First-principles data

When the calcium cadmium oxide Ca3CdO4 in P4/mmm is calculated with SevenNet-l3i5 (machine-learned potential), the ΔHf is -2.49 eV per atom.
When CdI2-type NiTe2(10-10) surface (16.6 Å thick film) is calculated with DFT (PBE), the E_vac − EF is 4.75 eV. In experiments on NiTe2 (P-3m1), the work function is 4.5 eV (single crystal, (0001) face, 300 K, low-energy cutoff in two-photon photoemission).
When a (11-20)-oriented surface of geikielite (TiMgO3) in R-3 (10.2 Å thick film) is calculated with PBE0, the calculated band gap is 5.27 eV. Measurements on bulk TiMgO3 (geikielite, R-3) find a band gap of 3.7 eV.
We ran DFT (PBE) on HfCaO2F2 in R3m and found that its cell volume per atom is 12.5 Å^3/atom.
When cubic Na3SbSe4 is calculated with MACE-MPA-0 (machine-learned potential), the ΔHf is -0.75 eV per atom.
When the hafnium tantalum selenide HfTaSe4 in C2/m is calculated with optB88-vdW, the density of electronic states g(E) within roughly 0.2 eV on either side of the Fermi level is 0.357 states/eV per atom.
We ran RPBE on Ti2N2ClBr in Pmm2 (remark: doubtful) and found that its hole conductivity effective mass (directional harmonic mean) is 0.299 mₑ.
We ran DFT (PBEsol) on the magnesium cadmium zinc oxide MgCdZn6O8 in Cm and found that its unit cell dimension a is 10.53 Å, its unit-cell parameter b is 6.555 Å and its unit-cell parameter c is 7.734 Å.
When a neutral Na-on-Li antisite in NaLiNb2O6 in R3 (40-atom cell, from the pure elements) is calculated with vdW-DF-cx (remark: doubtful: it includes the strain energy of another functional's geometry), the defect formation enthalpy ΔHf is 0.55 eV.
When fluorite CdF2(111) surface in Fm-3m (15.6 Å thick film) is calculated with DFT (r2SCAN), the calculated band gap is 3.83 eV. Experimentally, bulk CdF2 (Fm-3m) has a band gap of 7.8 eV (an indirect gap, at an unstated temperature).
When SnGe2W3O15 in Cm is calculated with DFT (PBEsol) (remark: doubtful: the cell and its end members may not have kept one structure), the mixing energy relative to SnWO5 and GeWO5 in the Cm structure is -2.949 meV atom⁻¹.
We ran PET-OMat-S (machine-learned potential) on neutral antisite cadmium on the magnesium sublattice in ordered Mg0.5Cd0.5S in P3m1 (vs. pure elements, 36 atoms/cell) and found that its defect formation enthalpy ΔHf is 1.54 eV.